Task: estimate the Eliashberg theory (on r2SCAN's linear response, with PBEsol's spin-orbit correction) result for Al₃Ac in P6₃/mmc, No. 194.
Answer: Sommerfeld coefficient γ in r2SCAN, with any correction for spin-orbit coupling 4.59 mJ/(mol K²), superconducting temperature by anisotropic Eliashberg theory in r2SCAN, with any correction for spin-orbit coupling 0.0 K, electron-phonon coupling λ 0.31, superconducting temperature by isotropic Eliashberg theory 0.0 K, product of λ and the phonons' mean square energy in r2SCAN, with any correction for spin-orbit coupling 199 meV² and logarithmic mean energy of the phonons that couple in r2SCAN, with any correction for spin-orbit coupling 19.9 meV

Q: What does HSE06 give for monoclinic ferric sulphate?
A: The volume is 12 Å³ per atom.
Measurements on it find a volume of 11.60 Å³/atom (diffraction).